First-principles data

We ran r2SCAN on CaZrSO$_6$ in P312, trigonal and found that its crystallographic density D$_x$ is 3.956 g/cm³, its mean NN distance is 1.806 Å, its cell length a is 5.086 Å, its c lattice constant is 4.859 Å and its S-site bond length averaged over the 6 nearest neighbours is 1.681 Å.
When Ba$_2$MgHgO$_4$ in P2/m, monoclinic is calculated with M06, the theoretical band gap E$_g$ is 3.8 eV.
We ran N12 on CuCd2InS4 in Cm (remark: doubtful: the gap is so narrow that the bands may be inverted) and found that its hole effective mass m$_h$* harmonically averaged over directions is 0.328 m_0.
We ran rVV10 on C$_{46}$H$_{26}$Br$_6$N$_8$O$_{12}$ in P-1, triclinic and found that its longest C bond length in the first coordination shell is 1.562 Å.
We ran HSE06 on K$_3$NbO$_4$ in I-42m, tetragonal and found that its incompressibility is 34 GPa.
We ran r2SCAN on Al$_5$As$_4$Sb in R-3m, rhombohedral and found that its crystallographic density D$_x$ is 4.789 g/cm³, its mean NN distance is 2.617 Å, its cell length a is 3.747 Å, its c lattice constant is 47.60 Å and its Al-site bond length averaged over the 6 nearest neighbours is 2.688 Å.
When IrPt2PdSi4 in Pm (-1.6% uniaxial strain along [001]) is calculated with PBEsol, the cell length a is 5.498 Å, the unit-cell parameter b is 3.593 Å, the c lattice constant is 5.877 Å, the crystallographic density D$_x$ is 11.46 g/cm³, the mean NN distance is 2.407 Å and the shortest bond length from Ir to its first coordination sphere is 2.397 Å.
When UV$_2$ in Fd-3m, cubic (+3% uniaxial deformation along [001]) is calculated with PBEsol, the density of states within about 0.2 eV of the Fermi energy is 1.966 states/eV per atom, the ΔE vs. the undeformed cell is 6.871 meV/atom and the stress along the uniaxial loading direction (positive for tension) is 4.713 GPa.
When BeZrIrAl in F-43m is calculated with MACE-MPA-0 (machine-learned potential), the polycrystalline shear modulus in the Voigt-Reuss-Hill approximation is 51.42 GPa, the VRH Young's modulus is 140.9 GPa, the stiffness matrix element C11 is 217.6 GPa, the stiffness matrix element C12 is 161.7 GPa, the stiffness matrix element C44 is 77.27 GPa and the Poisson's ratio (Hill) is 0.370.
In the lab, PbCl2 (Pnma) shows a band gap of 4.86 eV (orthorhombic, 5 K, from n=1 and n=2 excitons, assumed hydrogenic, exciton series). We ran evGW@r2SCAN on cotunnite (PbCl2) in Pnma and found that its theoretical minimum vertical band gap is 5.918 eV.
When CoCuO$_4$ in I4$_1$md, tetragonal (under an applied pressure of 12 GPa) is calculated with HSE06, the net spin moment is 0.3 μB per atom.
We ran HSE06 on NbSnPtTe6 in R3 (-1% biaxial strain in the (0001) plane) and found that its density of states within about 0.2 eV of the Fermi energy is 0.401 states/eV per atom.
As measured, FeSi2 (Cmce) at ambient pressure has a hole mass of 0.9 m_e (multi-band fit to Udono's measured conductivity). When FeSi2 in Cmce (at 4 GPa) is calculated with r2SCAN+rVV10, the hole effective mass m$_h$* harmonically averaged over directions is 0.269 m_0.
When BiNS$_2$F$_6$ in Cmmm, orthorhombic (sheared by +2.25% between the [100] and [010] axes) is calculated with G0W0+BSE, the binding energy of the first direct exciton is 3.044 eV and the excitation energy of the lowest-lying bright excitonic state is 4.523 eV.
When Ag2InF5 in Cmcm (+1% biaxial strain in the (010) plane, other dimensions held) is calculated with evGW0@r2SCAN, the theoretical band gap E$_g$ is 4.3 eV.
When Zr3Ru3Si2Ge in P-62m (P-62m order with 42% unlike pairs) is calculated with PBEsol, the ΔH$_f$ is -0.9 eV per atom.
When Mn2AlB2 (Cmmm) is measured, the ordered moment is 0.71 μB (for Mn, 1.6 K, neutron powder diffraction). We ran LDA on Mn2AlB2 MAB phase in Cmmm (spins 120° spiral) and found that its density of states within about 0.4 eV of the Fermi energy is 0.617 states/eV per atom and its max. atomic spin moment m$_s$ is 0.000 μB.
We ran PET-OMAD-S (machine-learned potential) on YPd$_2$Zn in R-3m, rhombohedral and found that its mean atomic volume is 18 Å³ per atom.
When inverse spinel nickel gallate in Imma, orthorhombic is calculated with r2SCAN, the absorption edge at α = 10 μm⁻¹ is 4.315 eV, the R(589 nm) is 12.59 %, the optical constant n at 589 nm is 2.100, the k (589 nm) is 0.008, the optical constant n at 193 nm is 2.035 and the k (193 nm) is 0.704.
When Ti2Nb4Ni9 in P-1 is calculated with r2SCAN, the mean atomic volume is 13 Å³ per atom.
We ran SCAN on Ta$_2$Co$_3$Ir in R-3m, rhombohedral (remark: doubtful: it includes the strain energy of another functional's geometry) and found that its ΔH$_f$ is -0.3 eV per atom.
We ran r2SCAN on a 2D sheet of SnS$_2$ (tin disulfide) and found that its frequency of the lowest Γ-point optical mode (negative values denote imaginary frequencies) is 198.7 cm^-1.
We ran MACE-MPA-0 (machine-learned potential) on SnGeO$_4$ in I-4, tetragonal and found that its mean atomic volume is 20 Å³ per atom.
We ran r2SCAN on HfZrTi$_2$V$_2$Ru$_2$ in P-4m2, tetragonal (in the HfZrTi$_2$Mn$_2$Ru$_2$ lattice) and found that its net spin moment is 0.7 μB per atom.